Calculated properties

When Mg2GeSiO6 (Cc) (+2.4% biaxial strain in the (010) plane) is calculated with SevenNet-0 (machine-learned potential), the volume is 11.3 Å³ per atom.
We ran LDA on ζ′-Au5Sn and found that its volume is 17.4 Å³ per atom. Experimentally, it has a volume of 17.88 Å³/atom (diffraction).